[DFT-PBEsol] ordered In0.5Al0.5P (space group P-4m2): vt (polycrystal) = 3.196 km s⁻¹, Debye temperature from elastic constants = 374.5 K
[DFT-PBEsol] ordered K0.5Na0.5I (space group P4/mmm): vt (polycrystal) = 1.449 km s⁻¹, Debye temperature from elastic constants = 142.8 K
[DFT-PBEsol] ordered K2Se0.75S0.25 (space group Pm-3m): vt (polycrystal) = 2.004 km s⁻¹, Debye temperature from elastic constants = 202.7 K
[PET-OMAD-S (machine-learned potential)] Be3HgTe4 (space group P-43m): vt (polycrystal) = 2.068 km s⁻¹, Debye temperature from elastic constants = 235.1 K
[DFT-PBEsol] As4LaY3 (space group Pm-3m): vt (polycrystal) = 2.933 km s⁻¹, Debye temperature from elastic constants = 331.0 K
[DFT-PBEsol] AgAlS2 (space group P3m1), under uniaxial strain of +0.75% in the [0001] direction: vt (polycrystal) = 2.820 km s⁻¹, Debye temperature from elastic constants = 358.9 K
[DFT-PBEsol] ordered Mg0.5Zn0.5O (space group P3m1), -0.75% (0001) biaxial strain: vt (polycrystal) = 3.136 km s⁻¹, Debye temperature from elastic constants = 462.3 K
[DFT-PBEsol] sphalerite (SZn), under uniaxial strain of +1.5% in the [111] direction: vt (polycrystal) = 2.875 km s⁻¹, Debye temperature from elastic constants = 356.3 K; vs observed: unstrained SZn (F-43m): transverse speed of sound 2.78 km/s (from the shear modulus and density); unstrained SZn (zinc blende, F-43m): Debye temperature 350 K (from elastic constants)